compound  symmetry  system  method  remark  result  expt.
rhombohedral Br2HLa  R3m, rhombohedral  -  r2SCAN+D3(BJ)  without LO-TO splitting  highest optical phonon frequency at Γ 1011 cm^-1  -
monoclinic Ba2O9V3  P2_1, monoclinic  -0.5% (001) biaxial strain  r2SCAN+rVV10  -  max. atomic spin moment ms 0.767 μB; strain energy 0.291 meV/atom; mean in-plane stress σ∥ (positive = tensile) -0.634 GPa  -
tetragonal lead bismuth oxybromide  I4mm, tetragonal  -  SCAN  -  volume per atom 20.4 A^3/atom  -
tetragonal AgAu2La  I4/mmm, tetragonal  -  HSE06  -  calculated band gap 0.00 eV  -
cubic Ag2SrY  Fm-3m, cubic  -  HSE06  -  calculated band gap 0.00 eV  -
hexagonal C3Nb2Ta  P-6m2, hexagonal  -  SevenNet-l3i5 (machine-learned potential)  -  lowest q = 0 optical phonon frequency ν_opt (minus sign if imaginary) 60.10 cm^-1  -
CuInSe2  I-42m  -  PET-MAD-S 1.6 (machine-learned potential)  -  formation energy from the elements -0.47 eV atom⁻¹  CuInSe2 (I-42d): formation enthalpy -200 kJ/mol
monoclinic CsH4LiN2  Pm, monoclinic  -  r2SCAN  -  formation energy from the elements -0.41 eV atom⁻¹  -
monoclinic lead metaniobate  C2/m, monoclinic  -  HSE06  -  calculated minimum vertical band gap 4.177 eV  -
trigonal Cd2HgS4Zn  P3m1, trigonal  -  PBEsol  -  conduction-band effective mass 0.09 m_0  -
hexagonal nickel carbodiimide  P-6m2, hexagonal  under 16 GPa  PBEsol  -  maximum phonon frequency at Γ (simulation cell) 2006 cm^-1; max. atomic spin moment ms 0.000 μB  -
cubic AlO6RuSr2  Fm-3m, cubic  +1% (001) biaxial strain  r2SCAN  not the ground state  max. atomic spin moment ms 1.706 μB; strain energy 2.401 meV/atom; mean in-plane stress σ∥ (positive = tensile) 3.298 GPa  -
VS  Pnma  +1.5% shear strain between [001] and [100]  PBEsol  without LO-TO splitting  highest optical phonon frequency at Γ 421 cm^-1  -
monoclinic magnesium silicon phosphide  Cm, monoclinic  -  r2SCAN  -  volume per atom 21.0 A^3/atom  MgSiP2 (I-42d): volume 20.65 Å³/atom (diffraction)
NbCo3S4  P-43m  -  PBEsol  not the ground state; doubtful: the run may have ended in a false, metastable or unconverged electronic or spin state  density of states within about 0.2 eV of the Fermi energy 0.929 states/eV per atom; spin polarization near EF -41.73 %; max. atomic spin moment ms 1.666 μB  -
tetragonal SiTiV  P4/nmm, tetragonal  same cell size and shape as ZrTiSi  WC  -  density of states within about 0.2 eV of the Fermi energy 1.167 states/eV per atom  -